Calculations on hafnium silicate [Cmmm] (-1.2% biaxial strain parallel to (001)) with PBE yield a strain energy of 4.389 meV per atom and an average in-plane stress (tensile positive) of -5.502 GPa. With LAK, we obtain for ordered In0.75Al0.25As [Cm] (Cm ordering, 46% unlike pairs) (remark: doubtful: it includes the strain energy of another functional's geometry) a ΔHf of -0.47 eV/atom. Calculations on In2Al2SbAs3 [Pm] with LDA yield an atomic volume of 26.4 Å^3/atom. Calculations on CdSiAsCl [P3m1] with rev-vdW-DF2 yield a ΔHf of -0.01 eV/atom. With PBE, we obtain for ordered Hf0.25Ti0.75O2 [Cmmm] (+1.5% biaxial strain parallel to (010)) a lattice constant a of 6.722 Å, a cell length b of 6.634 Å, a c-axis lattice parameter of 6.169 Å, a D_calc of 5.434 g/cm³, an avg. NN distance rNN of 1.992 Å and a shortest Hf–X distance (X in the first shell) of 2.080 Å. With PET-OMat-S (machine-learned potential), we obtain for MgAg2Sc [Fm-3m] a Voigt–Reuss–Hill shear modulus of 23.23 GPa, an E_Hill of 62.99 GPa, an elastic tensor component C11 of 88.80 GPa, an elastic tensor component C12 of 64.86 GPa, an elastic tensor component C44 of 36.13 GPa and an isotropic Poisson ratio (VRH) of 0.356. Calculations on Ba3Ti2ZrO9 [Cmmm] (-0.8% biaxial strain parallel to (001)) with r²SCAN (remark: doubtful) yield a reciprocal of the direction-averaged inverse hole effective mass of 1.302 m_0. Calculations on Ta [Im-3m] with PBE yield a B0 of 196 GPa. In experiments on Ta (Im-3m), the bulk modulus is 200 GPa (bcc). With HSE06@PBE, we obtain for MgS [P63mc] a calculated Eg^dir of 4.375 eV. Calculations on ordered CdSe0.5Te0.5 [R3m] (+2% (0001) biaxial strain, out-of-plane dimension fixed) with PET-OMAD-S (machine-learned potential) yield a lowest optical-branch frequency at the BZ center (negative for an imaginary mode) of 30.73 cm-1. Calculations on rock-salt ZrN [Fm-3m] with PET-MAD-S 1.6 (machine-learned potential) yield a Voigt–Reuss–Hill shear modulus of 132.2 GPa, an E_Hill of 327.6 GPa, an elastic tensor component C11 of 477.9 GPa, an elastic tensor component C12 of 75.13 GPa and an elastic tensor component C44 of 99.06 GPa. Experiment gives ZrN (Fm-3m) a shear modulus of 153 GPa (rock salt, average shear modulus), a Young's modulus of 510 GPa (fcc), a C11 of 471 GPa (295 K, neutron scattering), a C12 of 88 GPa (rock salt) and a C44 of 138 GPa (295 K, neutron scattering). With r²SCAN, we obtain for BaAlBO3F2 [P-62c] (remark: doubtful) a reciprocal of the direction-averaged inverse hole effective mass of 4.926 m_0.